First-principles data

Compound	Symmetry	System	observed	Theory	Remark	Result
aluminium nitride (AlN)	R3m	7.5 GPa	AlN (P63mc) at ambient pressure: volume 10.43 Å³/atom (diffraction)	PBEsol	-	atomic volume 10.1 A^3/atom
Cd$_{4}$MnSeTe$_{4}$	R3m	-	-	TASK	not the ground state	net magnetic moment μ 0.50 μ_B/atom
Cu3P	P6322	-	-	r²SCAN	-	electronic DOS in a window of about ±0.2 eV centered on the Fermi energy 0.329 states/eV per atom
LaPtAs	P-6m2	-	-	r²SCAN	-	atomic volume 22.6 A^3/atom
BaCaCu2P2	P-3m1	-	-	PET-MAD-S 1.6 (machine-learned potential)	-	elastic modulus C$_{44}$ 43.30 GPa; isotropic Poisson ratio (VRH) 0.219; isotropic aggregate V$_{P}$ 5.160 km/s; isotropic aggregate V$_{S}$ 3.094 km/s; θ$_{D}$ from the mean sound velocity 371.3 K
Be2Zn3S5	R3m	-	-	r²SCAN	-	enthalpy of formation -1.04 eV per atom
monoclinic zirconium oxide	-	-	smallest direct gap 5.3 eV (monoclinic, electron energy loss spectroscopy)	PBE0	-	calculated minimum direct band gap 6.021 eV
Rb2PbBrI3	Immm	-	-	PET-MAD-S 1.6 (machine-learned potential)	-	highest Gamma-point phonon wavenumber of the calculated cell 113.0 cm-1
ScZnAlO$_{4}$	Imma	-	-	r²SCAN+D3(BJ)	-	m$_{e}$* 0.40 m₀
orthorhombic gadolinium scandium oxide	-	ε_[100] = +3%, uniaxial	-	PBEsol+SOC	-	maximum local spin moment 6.741 μ_B; maximum on-site orbital magnetic moment (absolute value) 0.017 μ_B
ordered HgSe$_{0.2}$Te$_{0.8}$	R3m	-	-	PET-OMat-S (machine-learned potential)	-	enthalpy of formation -0.16 eV per atom
LiCa$_{2}$AgBr$_{6}$	R3	lattice parameters set to LiCa$_{2}$AgCl$_{6}$ values	-	r²SCAN	-	lowest optical phonon frequency at Γ (imaginary shown as negative) 50.26 cm-1; ε$_{∞}$ (isotropic average) 3.681; polarization-averaged long-wavelength refractive index 1.919; double refraction (n$_{e}$ − n$_{o}$) -0.003
K$_{4}$NiP$_{2}$S$_{8}$	P-1	-	-	HSE06	-	lattice constant a 6.521 angstrom; b-axis length 6.947 angstrom; length of lattice vector c 9.156 angstrom; density 2.176 g/cm^3; average nearest-neighbor distance 2.354 angstrom
Ag$_{2}$ZnBr$_{4}$	I-4	lattice parameters set to Ag$_{2}$ZnCl$_{4}$ values	-	PBEsol	without LO-TO splitting	highest optical phonon frequency at Γ 238 cm-1
Sr$_{5}$CaAg$_{4}$Hg$_{2}$	C2/m	-	-	PET-OMat-S (machine-learned potential)	-	atomic volume 30.4 A^3/atom
magnesium metaborate (MgB$_{2}$O$_{4}$)	C2/c	-	-	r²SCAN	doubtful	lattice constant a 9.275 angstrom